Computed values

Q: What does SevenNet-l3i5 (machine-learned potential) give for the magnesium cadmium cobalt oxide Mg$_2$Cd$_3$Co$_3$O$_8$ (space group Pm) (remark: not the ground state)?
A: The isotropic shear modulus μ (Hill approximation) is 24.50 GPa, the VRH Young's modulus is 67.77 GPa, the Poisson's ratio from the Hill-averaged bulk and shear moduli is 0.383, the isotropic aggregate V$_P$ is 5.025 km s⁻¹, the transverse sound velocity v$_t$ of the polycrystalline aggregate is 2.187 km s⁻¹ and the Θ$_D$ (elastic) is 305.2 K.

Q: What does PBE+D3 give for an atomically thin sheet of Bi$_3$SbSeSTe$_4$?
A: The calculated direct band gap is 1.208 eV.

Task: estimate the DFT (PBE) result for the ruthenium lead tantalum oxide RuPb$_2$TaO$_6$ (space group Fm$\bar{3}$m) (biaxially strained by -3% in the (111) plane, cell otherwise fixed).
Answer: avg. NN distance r$_{NN}$ 2.131 angstrom, shortest Pb nearest-neighbour distance 2.767 angstrom and first-shell Pb bond distance (max.) 2.841 angstrom

Q: What does DFT (PBEsol) give for Ba4Ti3O10 (space group Cmce) (+1.2% uniaxial strain along [010])?
A: The mean atomic volume is 14 Å³/atom.

Task: estimate the MACE-MPA-0 (machine-learned potential) result for In$_2$AlGaN$_2$As$_2$ (space group Fmm2) (remark: doubtful: it relaxed to a cell whose proportions differ from the given one's by over 8%).
Answer: mean atomic volume 19 Å³/atom

Q: What does DFT-LDA give for Sn$_3$Ge$_4$SeTe$_6$ (space group Cm) (remark: doubtful: it includes the strain energy of another functional's geometry)?
A: The ΔH$_f$ is -0.2 eV atom⁻¹.

Q: What does PBE+D3 give for fluorite CdF2 (space group Fm-3m) (+2.4% biaxial strain in the (111) plane)?
A: The mean atomic volume is 14 Å³/atom.
In the lab, unstrained CdF2 (Fm-3m) shows a volume of 13.03 Å³/atom (diffraction).

Q: What does vdW-DF-cx give for ilmenite-type lithium metaniobate (space group R$\bar{3}$) (remark: without LO-TO splitting)?
A: The highest optical phonon frequency at Γ is 767 cm⁻¹.
Experimentally, it has a highest zone-centre phonon of 738 cm⁻¹ (powder, Raman scattering).

Task: estimate the DFT-LDA result for LaScO3 (space group R-3c).
Answer: electron effective mass m* 1.06 m_e

Q: What does PET-OMat-S (machine-learned potential) give for ordered Zr$_{0.5}$Ti$_{0.5}$Si (space group P2$_1$/m) (biaxial ε$_∥$ = -1.5%, (100) plane)?
A: The strain energy E$_s$ is 7.155 meV/atom and the mean biaxial stress (tension positive) is -4.747 GPa.

Task: estimate the r2SCAN meta-GGA result for Co$_2$Ge (dicobalt germanide) (space group Pnma).
Answer: net magnetization 0.5 μB per atom

Q: What does DFT (PBEsol) give for PtIr3GeSi3 (space group Pm) (+2.4% uniaxial strain along [010])?
A: The mean density of states in a window of roughly ±0.2 eV centred on E$_F$ is 0.318 states/eV per atom, the strain energy E$_s$ is 3.722 meV/atom and the longitudinal stress in uniaxial tension (+) or compression (−) is 3.138 GPa.

Task: estimate the optB86b-vdW result for the chromium molybdenum nitride CrMoN$_2$ (space group P$\bar{3}$m1) (2 GPa) (remark: doubtful).
Answer: mean density of states in a window of roughly ±0.2 eV centred on E$_F$ 0.678 states/eV per atom and mean Fermi speed 4.360 10⁵ m/s

Task: estimate the r2SCAN+rVV10 result for MgLu$_2$Al intermetallic (space group Fm$\bar{3}$m).
Answer: mean density of states in a window of roughly ±0.2 eV centred on E$_F$ 0.503 states/eV per atom, mean Fermi speed 4.936 10⁵ m/s, isotropic shear modulus μ (Hill approximation) 42.95 GPa, VRH Young's modulus 105.2 GPa, elastic tensor component C$_{11}$ 88.19 GPa and elastic tensor component C$_{12}$ 51.22 GPa

Q: What does revPBE give for zinc-blende GaAs (space group F-43m) (+3% biaxial strain in the (001) plane, other dimensions held) (remark: without LO-TO splitting)?
A: The highest optical phonon frequency at Γ is 234 cm⁻¹.
When unstrained GaAs (F-43m) is measured, the highest zone-centre phonon is 268.2 cm⁻¹ (far-infrared ellipsometry).

Q: What does PBE+D3(BJ) give for ordered InTe$_{0.5}$Se$_{0.5}$ (space group R3m) (8 GPa)?
A: The mean atomic volume is 27 Å³/atom.

Q: What does optB88-vdW give for the titanium chromium niobium oxide TiCr$_2$NbO$_8$ (space group Cmmm)?
A: The net magnetization is 0.4 μB per atom.

Q: What does DFT (PBE) give for the scandium indium nitride Sc$_4$In$_3$N$_7$ (space group R$\bar{3}$m) (ordered R$\bar{3}$m structure with 14% unlike-atom pairs)?
A: The mean atomic volume is 12 Å³/atom.

Task: estimate the DFT (PBE) result for the hafnium cobalt germanide HfCoGe (space group Pnma).
Answer: mean atomic volume 15 Å³/atom

Q: What does HSEsol give for the strontium titanium tin oxide Sr$_2$TiSnO$_6$ (space group P4/mmm)?
A: The calculated direct band gap is 3.736 eV.

Q: What does SevenNet-l3i5+D3(BJ) (machine-learned potential) give for the calcium hafnium zirconium oxide Ca$_2$HfZrO$_6$ (space group P4/mmm)?
A: The lowest zone-centre optic mode frequency (negative when imaginary) is -162.9 cm⁻¹.

Task: estimate the DFT (PBEsol) result for Ga5AlP2As4 (space group R3) (at 2 GPa).
Answer: hole eff. mass (directional harmonic avg.) 0.199 m_e

Task: estimate the MACE-MPA-0 (machine-learned potential) result for ordered Ga$_{0.875}$Al$_{0.125}$N (space group P3m1) (biaxially strained by +2% in the (0001) plane, cell otherwise fixed).
Answer: strain energy E$_s$ 11.68 meV/atom and mean biaxial stress (tension positive) 7.815 GPa

Task: estimate the PBE+U result for EuCuZn4 (space group Cmmm).
Answer: a-axis length 12.08 angstrom, length of lattice vector b 17.57 angstrom and c 4.243 angstrom

Task: estimate the SCAN result for TaWCo$_6$ intermetallic (space group P4/mmm) (remark: doubtful).
Answer: mean atomic volume 11 Å³/atom

Task: estimate the HSE06 hybrid DFT result for the lead titanium vanadium sulfide Pb$_2$TiVS$_6$ (space group Pmm2) (biaxial ε$_∥$ = -0.8%, (001) plane).
Answer: net magnetization 0.1 μB per atom

Q: What does DFT (PBEsol) give for Ga$_2$AlP$_2$As (space group P3m1) (remark: doubtful)?
A: The electron effective mass m* is 0.36 m_e.

Task: estimate the SevenNet-l3i5 (machine-learned potential) result for CdMnO2 (space group R-3m) (at 15 GPa).
Answer: mean atomic volume 11 Å³/atom

Task: estimate the SevenNet-l3i5 (machine-learned potential) result for wurtzite beryllium telluride (space group P6$_3$mc) (biaxial ε$_∥$ = -1.2%, (0001) plane).
Answer: strain energy E$_s$ 2.401 meV/atom and mean biaxial stress (tension positive) -1.432 GPa

Q: What does DFT (PBE) give for ordered GaAs$_{0.6}$Sb$_{0.4}$ (space group Cm) (biaxially strained by -2.25% in the (001) plane, cell otherwise fixed) (remark: doubtful)?
A: The strain energy E$_s$ is 11.91 meV/atom.

Q: What does HSE03 give for the lead zirconium hafnium oxide Pb$_3$ZrHf$_2$O$_9$ (space group P4/mmm)?
A: The calculated band gap is 3.3 eV.

Task: estimate the DFT (PBEsol) result for the hafnium titanium niobium nitride Hf$_2$TiNb$_2$N$_5$ (space group Immm) (biaxially strained by +2.25% in the (010) plane, cell otherwise fixed).
Answer: mean density of states in a window of roughly ±0.2 eV centred on E$_F$ 0.445 states/eV per atom, strain energy E$_s$ 23.97 meV/atom and mean biaxial stress (tension positive) 15.24 GPa